Formula & Symmetry & Method & Result & experiment \\
\hline
beta-LiAl & Fd-3m & r²SCAN & elastic stiffness C11 79.8 GPa; elastic stiffness C12 35.7 GPa; elastic stiffness C44 62.3 GPa & - \\
SrAu2SiSe4 & I222 & r2SCAN+rVV10 & nearest-neighbour Si–Se distance 2.30 Å; nearest-neighbour Au–Se distance 2.45 Å; nearest-neighbour Sr–Se distance 3.15 Å & - \\
Cr$_{3}$SeI$_{4}$Cl$_{3}$ & P3m1, no. 156 & r2SCAN+U+rVV10 & mean Bader atomic volume of chromium 10.7 Å³; mean Bader atomic volume of selenium 31.5 Å³; mean Bader atomic volume of iodine 39.5 Å³; mean Bader atomic volume of chlorine 30.0 Å³ & - \\
Lu$_{2}$Ta$_{2}$O$_{7}$Cl$_{2}$ & C2/m, no. 12 & r²SCAN & electron DOS effective mass 3.6 m_0; effective density of states at the conduction band edge at 300 K 1.7e+20 cm⁻³; energy separation to the next conduction band 0.47 eV; effective mass of a hole (m*$_{h}$) 3.2 m_0; density-of-states mass m$_{d}$* for holes 4.7 m_0; 300 K effective density of valence-band states N$_{V}$ 2.6e+20 cm⁻³ & - \\
Rb$_{3}$B$_{6}$O$_{10}$Br & R3m, no. 160 & r²SCAN & electron band mass 0.48 m_0 & - \\
AgInGeO$_{4}$ & I$\bar{4}$, no. 82 & r2SCAN shifted to the HSE06 gap & n$_{⊥c}$ (λ = 589 nm) 1.90; index of refraction along c at a wavelength of 589 nm 1.85 & - \\
Ba2RhRuO6 & C2/m & r2SCAN shifted to the HSE06 gap & refractive index n (λ → ∞) 2.75; electronic part of the relative permittivity (ε$_{el}$) 7.58; RI at 589 nm 3.12; birefringence Δn at long wavelengths 0.488; Δn(589 nm) 0.165; direct-transition absorption onset at α = 1 × 10⁴ cm⁻¹ 1.55 eV & - \\
BaLa$_{2}$RuO$_{7}$ & P2$_{1}$/c, no. 14 & r²SCAN & electron band mass 22.00 m_0 & - \\
C$_{18}$H$_{24}$CdN$_{10}$O$_{6}$ & P$\bar{1}$, no. 2 & r2SCAN+rVV10 & mean Bader atomic volume of cadmium 15.0 Å³; mean Bader atomic volume of carbon 9.4 Å³; mean Bader atomic volume of oxygen 15.0 Å³; mean Bader atomic volume of nitrogen 10.8 Å³; mean Bader atomic volume of hydrogen 5.7 Å³ & - \\
BaAgAuIn & R3m, no. 160 & r²SCAN & nearest-neighbour Ag–In distance 2.83 Å; nearest-neighbour Au–In distance 2.83 Å; nearest-neighbour Ba–Ag distance 3.37 Å & - \\
SrSnSe$_{2}$ & Pmn2$_{1}$, no. 31 & r2SCAN+rVV10 & energy above hull (E$_{hull}$) 42 meV atom⁻¹; atomization energy per atom 4.09 eV atom⁻¹; ρ 5.19 g/cm3; energy of formation including the spin-orbit interaction -1.385 eV atom⁻¹ & - \\
CaTiTeO$_{6}$ & P$\bar{3}$1c, no. 163 & r²SCAN & n(Ti 3d) per atom summed over filled states 1.9; normalized first moment of the occupied Ti 3d projected density of states about the VBM -2.65 eV; n(Te 5s) per atom summed over filled states 0.7; normalized first moment of the occupied Te 5s projected density of states about the VBM -8.59 eV; n(Te 5p) per atom summed over filled states 1.2; normalized first moment of the occupied Te 5p projected density of states about the VBM -4.84 eV & - \\
Sc$_{2}$MgGaN & P4/mmm, no. 123 & r²SCAN & modulus of rigidity (G) 92.1 GPa; elastic modulus (E) 216 GPa; negative ratio of transverse to axial strain 0.17; ρ 4.07 g/cm3; inverse volume compressibility 109 GPa; A$_{U}$ 0.06 & - \\
Ag$_{3}$Au$_{12}$Al & P4/mmm, no. 123 & r²SCAN & absorptive part of the interband relative permittivity at 0.5 eV 96; absorptive part of the interband relative permittivity at 0.75 eV 32; absorptive part of the interband relative permittivity at 1 eV 18; absorptive part of the interband relative permittivity at 1.25 eV 10; absorptive part of the interband relative permittivity at 1.5 eV 6.1; absorptive part of the interband relative permittivity at 2 eV 2.8 & - \\
CsNaThCl$_{6}$ & P$\bar{3}$1c, no. 163 & r2SCAN+rVV10 & position of the highest-frequency peak in the chlorine NQR spectrum 2.56 MHz & - \\
NiInNbSe$_{3}$ & P2$_{1}$/m, no. 11 & r²SCAN & normalized first moment of the occupied Nb 4d projected density of states about E$_{F}$ -3.43 eV; n(Se 4p) per atom summed over filled states 4.5; normalized first moment of the occupied Se 4p projected density of states about E$_{F}$ -3.98 eV & - \\
TiMo5 & Cmmm & r²SCAN & NN Mo–Mo separation 2.69 Å; nearest-neighbour Ti–Mo distance 2.73 Å & - \\
C$_{30}$H$_{36}$B$_{2}$O$_{4}$ & P$\bar{1}$, no. 2 & r2SCAN+rVV10 shifted to the HSE06 gap & direct-transition absorption onset at α = 1 × 10⁴ cm⁻¹ 4.03 eV; theoretical absorption onset relative to the band gap 0.10 eV; direct-transition absorption onset at α = 10 × 10⁴ cm⁻¹ 4.03 eV; direct optical absorption coefficient α at λ = 589 nm 0.00 per μm; maximum theoretical PV efficiency for a 0.5-micrometer-thick absorber (direct absorption only) 0.0 % & - \\
NaZnF3 & Pnma & r²SCAN & V/N 11.6 Å³/atom & volume 11.72 Å³/atom (293 K, diffraction) \\
Ni6Sn2P & P-62m & r²SCAN & mean Bader atomic volume of nickel 11.8 Å³; mean Bader atomic volume of tin 17.4 Å³; mean Bader atomic volume of phosphorus 11.9 Å³ & - \\
CaSc3Al8 & P3m1 & r²SCAN & absorption cross section per unit volume of a small sphere in water from 400 to 700 nm 13 μm²/μm³; absorption cross section per unit volume of a small sphere in water from 700 to 1350 nm 5.2 μm²/μm³ & - \\
CoGe(BO3)2 & R-3 & HSE & largest absolute integrated magnetization in any Co atomic sphere 2.67 μB & - \\
EuCl2F & C2/c & r²SCAN & m(Eu) 5.98 μB; m(Cl) -0.09 μB & - \\
SrPd$_{4}$CuSn$_{2}$ & R$\bar{3}$m, no. 166 & r²SCAN & elastic stiffness C11 159 GPa; elastic stiffness C12 96.2 GPa; elastic stiffness C13 53.9 GPa; elastic stiffness C33 81.7 GPa; elastic stiffness C44 24.3 GPa; elastic stiffness C14 -12.8 GPa & - \\